With r2SCAN0, we obtain for the (110) surface of chalcopyrite CuAlSe2 [I-42d] (10.0 Å film) an ionization potential of 6.71 eV.

Calculations on MgZn4O5(110) surface [I4/mmm] (4.3 Å film) with r2SCAN+D3(BJ)-ATM yield an ionization potential of 5.10 eV.

Calculations on an isolated sheet of SnHfO3 [R-3] (2 layers) with rev-vdW-DF2 yield an ionization potential of 5.21 eV.

Calculations on a Nb_Ta center in a sheet of TaIrTe4 (16.7% Nb) with r2SCAN yield an ionization potential of 4.57 eV.

Calculations on LaBC(100) surface [I4mm] (8.0 Å film) with PBEsol yield an ionization potential of 1.96 eV.

With r2SCAN+rVV10, we obtain for an isolated sheet of PbSnO2 [P4mm] (3 layers) (remark: doubtful) an ionization potential of 5.77 eV.

Calculations on NaBiO2(001) surface [C2/c] (9.6 Å film) with PBEsol yield an ionization potential of 4.60 eV.

Calculations on HfTiO4(100) surface [P-421m] (9.4 Å film) with PBEsol yield an ionization potential of 7.59 eV.

With HSE06@PBE, we obtain for GaCl2(001) surface [Pnna] (14.2 Å film) an ionization potential of 7.67 eV.

With PBE, we obtain for hexagonal GeO2(0001) surface (9.5 Å film) an ionization potential of 8.21 eV.

Calculations on Bi2Sb2Se3Te3(010) surface [Cm] (8.4 Å film) with PBE+D3 yield an ionization potential of 5.13 eV.

With HSE06, we obtain for the (0001) surface of 4H-Ge [P63/mmc] (13.2 Å film, hydrogen-capped) an ionization potential of 4.66 eV.

Calculations on Mg3Zn2O5(100) surface [C2/m] (8.6 Å film) with HSE06+D4 yield an ionization potential of 5.39 eV.

With PBE, we obtain for BaTaSbO6(11-20) surface [P312] (8.1 Å film) an ionization potential of 7.26 eV.

Calculations on Mg2SnSiN4(100) surface [I-4] (4.7 Å film) with optB88-vdW yield an ionization potential of 4.45 eV.

Calculations on Na4ZrCO6(100) surface [C2] (4.7 Å film) with PBE yield an ionization potential of 4.14 eV.

Calculations on the (11-20) surface of Si2CGe [P3m1] (8.7 Å film) with PBE yield an ionization potential of 4.52 eV.

Calculations on Al2NP(11-20) surface [P3m1] (3.5 Å film) with PBEsol+D3 yield an ionization potential of 5.61 eV.

With HSE06@PBE, we obtain for GeSe2(110) surface [I-42d] (8.6 Å film) an ionization potential of 6.78 eV.

With PBE, we obtain for CdHgSSe(11-20) surface [R3m] (8.6 Å film) an ionization potential of 5.68 eV.

With LDA, we obtain for an isolated sheet of SnPbSSe an ionization potential of 4.33 eV.

With HSE06@PBE, we obtain for the (100) surface of Al2B3N5 [C2] (9.4 Å film) an ionization potential of 6.52 eV.

With LAK, we obtain for the (11-20) surface of ScGaN2 [P3m1] (10.1 Å film) an ionization potential of 4.52 eV.

With PBEsol, we obtain for β-Sn3N4(0001) surface (6.9 Å film) an ionization potential of 5.29 eV. When Sn3N4 (Fd-3m) is measured, the ionisation energy is 5.9 eV (film).

Calculations on CdHgS2(11-20) surface [R3m] (8.3 Å film) with HSE06@PBE yield an ionization potential of 6.37 eV.

With LDA, we obtain for wurtzite InSb(10-10) surface [P63mc] (16.2 Å film) an ionization potential of 4.72 eV. Experimentally, InSb (F-43m) has an ionisation energy of 4.77 eV (photothreshold).

With PBE+D3, we obtain for Ga3Al2P2As3(11-20) surface [R3m] (8.0 Å film) an ionization potential of 5.31 eV.

Calculations on a Sb_Sn center in a sheet of TiSn2S6 (1 in 6) with HSE06 yield an ionization potential of 6.05 eV.

With PBE0@PBE, we obtain for HP3-SiS2(110) surface (13.3 Å film) an ionization potential of 7.89 eV.

With PBE+D3(BJ), we obtain for an isolated sheet of PbGeS3 an ionization potential of 5.72 eV.

With PBEsol, we obtain for a neutral Va_H center in a sheet of Si3H (32-atom cell) an ionization potential of 4.62 eV.

With r2SCAN+D3(BJ), we obtain for an isolated sheet of AgNO2 [Imm2] (2 layers) an ionization potential of 6.58 eV.